Calculated properties

| Formula | Space group | Case | Functional | Mean atomic volume [Å³ per atom] | experimental value |
|---|---|---|---|---|---|
| monoclinic NaHSe (sodium hydrogen selenide) | P21/m | - | DFT (PBEsol) | 18.8 | - |
| rhombohedral HgGaSbS | R3m | - | r²SCAN50 | 26.5 | - |
| cubic NpP (neptunium monophosphide) | Fm-3m | - | HSE06 hybrid DFT | 22.6 | - |
| tetragonal CrN (chromium nitride) | I4/mmm | ε_[100] = -3%, uniaxial | DFT (PBEsol) | 8.3 | unstrained CrN (Fm-3m): volume 8.92 Å³/atom (diffraction) |
| hexagonal InAl2C | P63/mmc | - | rMS-RPBEl | 15.0 | - |
| orthorhombic Hf3NbO8 | Cmmm | - | DFT-LDA | 10.3 | - |
| C15 NbCo2 | - | ε_[111] = -1.2%, uniaxial | PET-MAD-S 1.6 (machine-learned potential) | 12.3 | unstrained NbCo2 (Fd-3m): volume 12.95 Å³/atom (diffraction) |
| BeO | P42/mnm | - | r²SCAN-L | 7.2 | volume 6.97 Å³/atom (diffraction) |